We ran PBE+U on Ba2GaVO6 (space group Fm-3m) and found that its net magnetic moment is 0.0 μB per atom.

We ran PBE on ordered In0.5Sc0.25Al0.25N (space group Cm) (uniaxially strained by +1% along [100]) and found that its energy relative to the unstrained cell is 0.709 meV/atom and its uniaxial stress, positive in tension is 1.630 GPa.

We ran PET-OMAD-S (machine-learned potential) on PbGeSTe (space group Pmm2) and found that its lowest optical phonon at the zone centre (negative if imaginary) is -164.6 cm⁻¹.

We ran PET-OMat-S (machine-learned potential) on ordered Cs0.5Na0.5Au (space group P4/mmm) and found that its volume is 31 Å³ per atom.

We ran PBE on CsCl-type CoSi and found that its net magnetic moment is 0.3 μB per atom.

We ran PBE on Hg5Se2Te3 (space group R-3m) and found that its computed band gap is 0.0 eV.

When Na3LiBr4 (space group P-43m) is calculated with vdW-DF, the shear modulus (Hill average) is 3.89 GPa, the Young's modulus (Hill average) is 10.75 GPa, the elastic constant C11 is 17.59 GPa, the elastic constant C12 is 13.89 GPa and the elastic constant C44 is 6.36 GPa.

When α-Ti (space group P63/mmc) (+1.5% uniaxial strain along [1-100], other dimensions held) is calculated with PBE, the mean distance to the nearest neighbour is 2.878 Å, the shortest distance from Ti to its first shell of neighbours is 2.878 Å and the longest distance from Ti to its first shell of neighbours is 2.971 Å.

We ran PBE on ordered AlP0.25As0.5Sb0.25 (space group Pm) and found that its density is 3.492 g/cm³, its mean distance to the nearest neighbour is 2.468 Å, its lattice constant a is 7.101 Å, its lattice constant b is 4.101 Å, its lattice constant c is 7.109 Å and its β of the conventional cell is 109.4 °.

We ran CHGNet 0.3.0 (machine-learned potential) on cubic BaSnO3 (space group Pm-3m) and found that its volume is 15 Å³ per atom. In the lab, it shows a volume of 13.87 Å³/atom (diffraction).

We ran PBE on W and found that its elastic constant C44 is 145.3 GPa, its Poisson's ratio (Hill average) is 0.287, its longitudinal speed of sound in a polycrystal is 5.175 km/s, its transverse speed of sound in a polycrystal is 2.830 km/s and its elastic Debye temperature is 372.5 K. Experiment gives it a C44 of 160.7 GPa (single crystal, 298 K), a Poisson's ratio of 0.28 (wire), a longitudinal speed of sound of 5200 m/s (typical value), a transverse speed of sound of 2.9 km/s and a Debye temperature of 383 K (calorimetric, limit T to 0 K).

We ran PBE on cubic CoPb2TeO6 (remark: not the ground state) and found that its lattice constant a is 8.095 Å and its density is 8.727 g/cm³. Experiment gives it a = 8.005 Å (diffraction) and a density of 8.994 g/cm³ (cubic, single crystal, X-ray density from cell).

We ran PBE on CoCu (space group Pmm2) ((001) biaxial strain, ε = +1.5%) and found that its computed band gap is 0.0 eV.

We ran rigid-ion Morse (force field) on 2H delafossite CuAlO2 and found that its volume is 10 Å³ per atom. When CuAlO2 (P63/mmc) is measured, the volume is 9.99 Å³/atom (diffraction).

When ZrB12 (space group Fm-3m) is calculated with PBE (remark: doubtful: it includes the strain energy of another functional's geometry), the formation energy is -0.2 eV per atom.

We ran LDA on ordered Ge0.3Si0.7 (space group Cm) ([001], [010] shear strain component = +4.5%) and found that its mean distance to the nearest neighbour is 2.344 Å, its shortest distance from Si to its first shell of neighbours is 2.335 Å and its longest distance from Si to its first shell of neighbours is 2.388 Å.